Computed values

BaPtZn3 in I4mm by r²SCAN+SOC → average volume per atom 21.3 A^3/atom
K2NiF4-type Ca2SiO4, +0.8% strain applied along the [110] axis by r²SCAN+D4 → average volume per atom 10.6 A^3/atom [experiment: unstrained Ca2SiO4 (P21/c): volume 12.33 Å³/atom (diffraction)]
Sn2GeSe3 in P3m1, under biaxial strain of -0.8% in the (11-20) plane by LDA+SOC (remark: doubtful: so small a gap may close between the k-points) → calculated E_gap 0.04 eV
Cd3Pd in I4/mmm by r2SCAN → D(E) averaged from about 0.2 eV below to about 0.2 eV above EF 0.295 states/eV per atom, Fermi-surface average of vF 10.69 10⁵ m/s, intraband plasma frequency ωp (isotropic average) 7.598 eV, free-carrier plasma energy in the ab plane 8.079 eV, bare c-axis plasma frequency ωp,c 6.531 eV, orientationally averaged ρλ figure of merit 10.34 10⁻¹⁶ Ω m²
BaCdAl2Si in Imm2 by PET-MAD-S 1.6 (machine-learned potential) → polycrystalline shear modulus in the Voigt-Reuss-Hill approximation 34.97 GPa, E_VRH 86.66 GPa, isotropic Poisson ratio (VRH) 0.239, isotropic aggregate VP 4.658 km s⁻¹, transverse elastic wave velocity in the polycrystal 2.727 km s⁻¹, Debye temperature derived from elastic moduli 314.6 K
BaCa2SeO6 in R-3, -2% biaxial strain in the (0001) plane by PET-OMat-S (machine-learned potential) → lowest optical phonon frequency at Γ (imaginary shown as negative) 142.8 cm-1
Mg2NiIr in Fm-3m by r2SCAN → elastic constant C44 94.88 GPa, isotropic Poisson ratio (VRH) 0.288, isotropic aggregate VP 4.943 km s⁻¹, transverse elastic wave velocity in the polycrystal 2.696 km s⁻¹, Debye temperature derived from elastic moduli 369.7 K
ordered NbNiSi0.25Ge0.75 in I4mm by r2SCAN → D(E) averaged from about 0.4 eV below to about 0.4 eV above EF 0.694 states/eV per atom, frequency of the highest optical mode at Γ in the computed cell 397.6 cm-1, E_mix (ref. NbNiSi and NbNiGe, both P4/nmm) 1.016 meV atom⁻¹